Computed values

Within DFT-r2SCAN, Ga2 Sc1 Y1 (space group Amm2) is found to have a magnetic moment at the Y site of 0.06 μ_B and a magnetic moment at the Sc site of 0.12 μ_B.
CrFe6Ge (space group Pm-3) was studied in DFT-r2SCAN, where its magnetic moment at the Cr site equals -2.75 μ_B, its magnetic moment at the Fe site equals 2.72 μ_B and its magnetic moment at the Ge site equals -0.12 μ_B.
Within r²SCAN+rVV10, Cl4 O2 Pu1 Tl2 (space group C2/m) is found to have a magnetic moment at the Pu site of 1.62 μ_B and a magnetic moment at the O site of -0.10 μ_B.
Br9 Cs3 Cu2 Np1 (space group P-3m1) was studied in r²SCAN+U+rVV10, where its magnetic moment at the Np site equals 3.02 μ_B.
Within r²SCAN+U+rVV10, Br2 Cl2 Cr1 Cs2 (space group Cmce) is found to have a magnetic moment at the Cr site of 3.48 μ_B.
Within DFT-r2SCAN, Cr3 Ru1 (space group P4/mmm) is found to have a magnetic moment at the Ru site of -0.32 μ_B.
La1 Mg1 Y1 (space group I4mm) was studied in DFT-r2SCAN, where its magnetic moment at the La site equals 0.19 μ_B, its magnetic moment at the Y site equals 0.21 μ_B and its magnetic moment at the Mg site equals -0.05 μ_B.
AuNp(PO4)2 (space group P-1) was studied in r²SCAN+U, where its magnetic moment at the Np site equals 1.92 μ_B.
Co1 Ni1 O6 Te1 (space group P42nm) was studied in r²SCAN+U, where its magnetic moment at the Ni site equals 1.53 μ_B and its magnetic moment at the Co site equals 1.45 μ_B.
Within DFT-r2SCAN, Y2Co3Al (space group P63/mmc) is found to have a magnetic moment at the Y site of -0.21 μ_B and a magnetic moment at the Co site of 1.73 μ_B.
Within DFT-r2SCAN, Eu3 O12 Sb5 (space group I-43m) is found to have a magnetic moment at the Eu site of 5.96 μ_B.
Within DFT-r2SCAN, Cu3 Mn1 Pd3 (space group P63/m) is found to have a magnetic moment at the Mn site of 4.02 μ_B, a magnetic moment at the Pd site of 0.12 μ_B and a magnetic moment at the Cu site of 0.04 μ_B.
Al1 Cr2 Pt5 (space group Pbam) was studied in DFT-r2SCAN, where its magnetic moment at the Cr site equals 3.24 μ_B and its magnetic moment at the Al site equals -0.04 μ_B.
Ce1 Na2 Te4 Th1 (space group P2/m) was studied in r²SCAN+rVV10, where its magnetic moment at the Ce site equals 1.14 μ_B and its magnetic moment at the Th site equals 0.08 μ_B.
Within DFT-r2SCAN, I1 K4 O6 (space group R-3c) is found to have a magnetic moment at the O site of 0.15 μ_B.
YbMoO4Cl (space group P-1) was studied in DFT-r2SCAN, where its magnetic moment at the Yb site equals 0.92 μ_B and its magnetic moment at the Cl site equals 0.04 μ_B.
Within r²SCAN+rVV10, Eu1 I6 Pa1 (space group C2/c) is found to have a magnetic moment at the Eu site of 6.86 μ_B and a magnetic moment at the Pa site of 1.10 μ_B.
Within DFT-r2SCAN, Co1 Ni3 (space group Cmmm) is found to have a magnetic moment at the Co site of 1.98 μ_B. In experiments on Co1 Ni3 (alloy, Fm-3m), the ordered moment is 1.9 μB (for Co, neutron diffuse scattering).
Br8 Fe2 Pd1 Tl1 (space group Cm) was studied in r²SCAN+U+rVV10, where its magnetic moment at the Pd site equals -0.99 μ_B.
Within DFT-r2SCAN, Eu1 F1 K2 O10 Si4 (space group P21/m) is found to have a magnetic moment at the Eu site of 5.91 μ_B.
Br6 Ca1 Tl1 U1 (space group P-31c) was studied in r²SCAN+U, where its magnetic moment at the U site equals 2.79 μ_B.
Within DFT-r2SCAN, RhGeF6 (space group P-1) is found to have a magnetic moment at the Rh site of 0.72 μ_B.
Within DFT-r2SCAN, NaNiUSe3 (space group Cmcm) is found to have a magnetic moment at the Ni site of -0.84 μ_B and a magnetic moment at the U site of 1.98 μ_B.
Within DFT-r2SCAN, Ag2 Ca5 Sr2 (space group Cmce) is found to have a magnetic moment at the Sr site of 0.08 μ_B.